1. orthorhombic TiPbO4 (Cmmm): LDA lattice constant a 6.739 Å, unit cell dimension b 6.762 Å, lattice constant c 3.130 Å, density ρ 7.428 g/cm^3, average nearest-neighbour interatomic distance 1.980 Å, min. Ti–1NN distance 1.934 Å
2. rhombohedral ZnSiPBi (R3m), at a pressure of 2 GPa: GGA-PBE lattice constant a 3.999 Å, lattice constant c 20.96 Å, density ρ 5.723 g/cm^3, average nearest-neighbour interatomic distance 2.428 Å, min. P–1NN distance 2.322 Å, maximum distance from P to its first-shell neighbors 2.403 Å
3. rhombohedral ordered SnS1.75Se0.25 (R3m), -1% [0001] uniaxial strain: GGA-PBE lattice constant a 7.547 Å, lattice constant c 18.05 Å, density ρ 4.355 g/cm^3, average nearest-neighbour interatomic distance 2.609 Å, min. S–1NN distance 2.595 Å, maximum distance from S to its first-shell neighbors 2.612 Å
4. CuTlO2 (P4/mmm), at 12 GPa, started as P4mm: GGA-PBE lattice constant a 3.910 Å, lattice constant c 3.181 Å, density ρ 10.24 g/cm^3, average nearest-neighbour interatomic distance 2.096 Å, minimum nearest-neighbour distance for Cu 1.955 Å
5. monoclinic WSnO5 (Pm): GGA-PBE lattice constant a 3.826 Å, unit cell dimension b 3.802 Å, lattice constant c 6.835 Å, density ρ 6.453 g/cm^3, average nearest-neighbour interatomic distance 1.910 Å, cell angle beta (conventional cell) 98.04 °
6. orthorhombic Al3B5N8 (Imm2): rev-vdW-DF2 lattice constant a 2.703 Å, unit cell dimension b 24.82 Å, lattice constant c 4.848 Å, density ρ 2.522 g/cm^3, average nearest-neighbour interatomic distance 1.523 Å
7. orthorhombic ordered Na0.5Li0.5FeF3 (Amm2), spin-restricted: GGA-PBEsol lattice constant a 7.102 Å, unit cell dimension b 2.969 Å, lattice constant c 9.454 Å, density ρ 4.259 g/cm^3, average nearest-neighbour interatomic distance 1.984 Å
8. CdI2-type FeBr2, +1% [11-20] uniaxial strain: rev-vdW-DF2 lattice constant a 3.676 Å, lattice constant c 6.198 Å, density ρ 4.906 g/cm^3, average nearest-neighbour interatomic distance 2.598 Å, min. Fe–1NN distance 2.598 Å, maximum distance from Fe to its first-shell neighbors 2.609 Å; vs measured: unstrained FeBr2 (C6, P-3m1): density 4.636 g/cm³; unstrained FeBr2 (CdI2 type, P-3m1): a = 3.78 Å
9. HfZr3Se8 (P-43m), at 2 GPa: GGA-PBEsol lattice constant a 6.479 Å, density ρ 6.619 g/cm^3, average nearest-neighbour interatomic distance 2.644 Å, min. Hf–1NN distance 2.563 Å, maximum distance from Hf to its first-shell neighbors 2.563 Å, relative change in volume ΔV/V0 -2.106 %
10. orthorhombic TlNi5F12 (Cmmm): PBE+U lattice constant a 6.808 Å, unit cell dimension b 6.892 Å, lattice constant c 9.707 Å
11. orthorhombic ZnNiN2Cl2 (Amm2), at a pressure of 2 GPa: rev-vdW-DF2 lattice constant a 3.406 Å, unit cell dimension b 3.265 Å, lattice constant c 15.72 Å, density ρ 4.235 g/cm^3, average nearest-neighbour interatomic distance 1.984 Å, min. Cl–1NN distance 1.972 Å
12. Cd2AlNbS6 (R3), +0.75% biaxial strain in the (11-20) plane: GGA-PBE lattice constant a 6.415 Å, lattice constant c 18.50 Å, density ρ 4.083 g/cm^3, average nearest-neighbour interatomic distance 2.414 Å, min. Al–1NN distance 2.395 Å, maximum distance from Al to its first-shell neighbors 2.493 Å
13. rhombohedral ordered Cd0.2Zn0.8S (R3m): GGA-PBEsol lattice constant a 3.841 Å, lattice constant c 47.58 Å, density ρ 4.377 g/cm^3, average nearest-neighbour interatomic distance 2.335 Å
14. orthorhombic AlNi4Ge (Pmc21): GGA-PBE lattice constant a 3.798 Å, unit cell dimension b 7.355 Å, lattice constant c 5.008 Å
15. trigonal Ge3Si5C5Sn3 (P3m1), -1% [1-100] uniaxial strain: rev-vdW-DF2 lattice constant a 3.351 Å, lattice constant c 26.70 Å, density ρ 4.920 g/cm^3, average nearest-neighbour interatomic distance 2.081 Å, min. C–1NN distance 1.853 Å, maximum distance from C to its first-shell neighbors 2.213 Å
16. orthorhombic CuAgO (Cmme), +3.6% [001] uniaxial strain: GGA-PBE lattice constant a 6.009 Å, unit cell dimension b 7.372 Å, lattice constant c 4.296 Å, density ρ 6.542 g/cm^3, average nearest-neighbour interatomic distance 1.936 Å, min. Cu–1NN distance 1.830 Å
17. hexagonal Sn4Ru6LaLu (P6/mmm), at a pressure of 3 GPa: GGA-PBEsol lattice constant a 5.621 Å, lattice constant c 8.242 Å, density ρ 10.27 g/cm^3, average nearest-neighbour interatomic distance 2.723 Å, average distance from the Sn site to its 6 nearest neighbors 2.623 Å
18. monoclinic WRb2O4 (C2/m), +1.5% biaxial strain parallel to (001): GGA-PBEsol lattice constant a 12.96 Å, unit cell dimension b 6.343 Å, lattice constant c 7.818 Å, density ρ 4.842 g/cm^3, average nearest-neighbour interatomic distance 2.075 Å, min. O–1NN distance 1.784 Å; vs measured: WRb2O4 (C2/m): a = 12.841, b = 6.285, c = 7.854 Å (powder, diffraction cell quoted from ICSD 24905, on the paper's own axes)
19. monoclinic AlB5N4P2 (Cm): rev-vdW-DF2 lattice constant a 14.43 Å, unit cell dimension b 2.806 Å, lattice constant c 9.279 Å, density ρ 2.180 g/cm^3, average nearest-neighbour interatomic distance 1.574 Å, cell angle beta (conventional cell) 126.2 °
20. tetragonal Zr4CAs4 (I4/mmm), at a pressure of 6 GPa: GGA-PBEsol lattice constant a 4.577 Å, lattice constant c 20.66 Å, density ρ 5.191 g/cm^3, average nearest-neighbour interatomic distance 2.447 Å, min. As–1NN distance 2.525 Å, maximum distance from As to its first-shell neighbors 2.773 Å
21. CrMn3O8 (P63mc): PBE+U lattice constant a 5.776 Å, lattice constant c 8.881 Å
22. tetragonal PtCo2Nb (P4/mmm), -2% [110] uniaxial strain: GGA-PBEsol lattice constant a 3.754 Å, lattice constant c 3.613 Å, density ρ 13.23 g/cm^3, average nearest-neighbour interatomic distance 2.605 Å, min. Pt–1NN distance 2.605 Å, maximum distance from Pt to its first-shell neighbors 2.685 Å
23. trigonal ordered W0.5Mo0.5STe (P3m1): rev-vdW-DF2 lattice constant a 3.348 Å, lattice constant c 13.28 Å, density ρ 7.715 g/cm^3, average nearest-neighbour interatomic distance 2.532 Å, min. S–1NN distance 2.434 Å, maximum distance from S to its first-shell neighbors 2.440 Å
24. SnHfSe4, free-standing 2D crystal, uniaxial ε = +2% along the shortest lattice translation: GGA-PBE lattice constant a 3.828 Å, unit cell dimension b 6.719 Å, average nearest-neighbour interatomic distance 2.710 Å, vertical height h between the lowest and highest atoms 3.168 Å, min. Se–1NN distance 2.698 Å, maximum distance from Se to its first-shell neighbors 2.800 Å